First-principles data

crystal  symmetry  method  remark  result  experiment
Ag2CdSe2SiTe2  C2  HSE  -  calculated min. direct gap 1.33 eV; calculated SOC-corrected band gap 1.17 eV; calculated smallest direct gap including spin–orbit coupling (SOC) 1.17 eV  -
Cs6H5Br  C2/m  HSE  -  calculated min. direct gap 3.82 eV; calculated SOC-corrected band gap 3.82 eV  -
AgF2  Immm  HSE  -  calculated min. direct gap 2.95 eV  AgF2 (alpha-AgF2, Pbca): band gap 2.2 eV (ceramic, spectroscopic ellipsometry)
antiperovskite Sr3SnO  Pm-3m  GW (G0W0@HSE06)  -  calculated min. direct gap 0.38 eV; spectral weight of the quasiparticle peak at the VBM 0.73; CBM quasiparticle weight Z 0.73  -
BiCdSbSr2  Cmc2_1  HSE  -  calculated min. direct gap 0.70 eV; calculated SOC-corrected band gap 0.30 eV; calculated smallest direct gap including spin–orbit coupling (SOC) 0.30 eV  -
F4PbRa  P4/nmm  HSE  -  calculated min. direct gap 5.26 eV; calculated SOC-corrected band gap 5.02 eV; calculated smallest direct gap including spin–orbit coupling (SOC) 5.02 eV  -
Ag2TeS  P21  r²SCAN  -  calculated min. direct gap 1.12 eV; calculated SOC-corrected band gap 0.60 eV  -
K3YPu2S6  C2/m  HSE  -  calculated min. direct gap 2.69 eV  -
BrNpO2  P2_1/m  r2SCAN+rVV10  -  calculated min. direct gap 1.03 eV; calculated SOC-corrected band gap 0.79 eV  -
Cl3GdPr  C2/m  HSE  4f levels left out  calculated min. direct gap 1.26 eV  -
CsRbAgBi  P21/m  HSE  -  calculated min. direct gap 1.44 eV; calculated SOC-corrected band gap 1.12 eV; calculated smallest direct gap including spin–orbit coupling (SOC) 1.33 eV  -
C15H15CuNO5  P2_1  r2SCAN+rVV10  -  calculated min. direct gap 1.84 eV  -
PtC8H12S4  P-1  HSE  -  calculated min. direct gap 0.67 eV; calculated SOC-corrected band gap 0.69 eV; calculated smallest direct gap including spin–orbit coupling (SOC) 0.69 eV  -
CaGe4O12Y2  Cmme  HSE  -  calculated min. direct gap 5.23 eV; calculated SOC-corrected band gap 5.24 eV  -
KHC3O2  P21/c  HSE  -  calculated min. direct gap 2.78 eV; calculated SOC-corrected band gap 2.75 eV  -
RbCrO3Cl (rubidium chlorochromate)  P2_1/c  r²SCAN  -  calculated min. direct gap 3.15 eV  -
Ba3ClGaS4  Pnma  HSE  -  calculated min. direct gap 4.20 eV; calculated SOC-corrected band gap 4.19 eV  -
K3Ag3Ta2Se8  C2/c  HSE  -  calculated min. direct gap 2.68 eV; calculated SOC-corrected band gap 2.65 eV; calculated smallest direct gap including spin–orbit coupling (SOC) 2.65 eV  -
PbAsF5  P1  HSE  -  calculated min. direct gap 5.94 eV; calculated SOC-corrected band gap 5.28 eV; calculated smallest direct gap including spin–orbit coupling (SOC) 5.51 eV  -
C18H12N2O4Zn  P-1  HSE  -  calculated min. direct gap 3.97 eV; calculated SOC-corrected band gap 3.95 eV  -
Br9Mn2PbRb3  P-3m1  r2SCAN+U+rVV10  -  calculated min. direct gap 3.47 eV; calculated SOC-corrected band gap 2.72 eV  -
CaNOY  P4/mmm  HSE  -  calculated min. direct gap 1.75 eV; calculated SOC-corrected band gap 1.72 eV  -
C13H19AlCl2N2  C2/c  HSE  -  calculated min. direct gap 4.66 eV; calculated SOC-corrected band gap 4.66 eV  -
Cl2CrH12IN4  C2/m  HSE  -  calculated min. direct gap 4.15 eV; calculated SOC-corrected band gap 3.90 eV  -
KSc(SeO3)2  Pnma  r²SCAN  -  calculated min. direct gap 4.34 eV  optical gap 5.4 eV (298 K, UV-vis diffuse reflectance)
C2H6N6  P2_1/c  HSE  -  calculated min. direct gap 5.29 eV; calculated SOC-corrected band gap 5.27 eV  -
O8SiSrV2  P-3  HSE  -  calculated min. direct gap 4.81 eV; calculated SOC-corrected band gap 4.72 eV  -
Ag2K2PaSe4  C2/m  HSE  -  calculated min. direct gap 1.96 eV  -
La2GeTaN5  Cmc21  HSE  -  calculated min. direct gap 1.76 eV; calculated SOC-corrected band gap 1.44 eV; calculated smallest direct gap including spin–orbit coupling (SOC) 1.75 eV  -
CsF6NbRb  P-31c  HSE  -  calculated min. direct gap 2.49 eV  -
Ba2NNbO3  Cmcm  HSE  -  calculated min. direct gap 1.51 eV; calculated SOC-corrected band gap 1.51 eV  -
AuCaP  Pnma  HSE  -  calculated min. direct gap 1.25 eV; calculated SOC-corrected band gap 1.13 eV; calculated smallest direct gap including spin–orbit coupling (SOC) 1.18 eV  -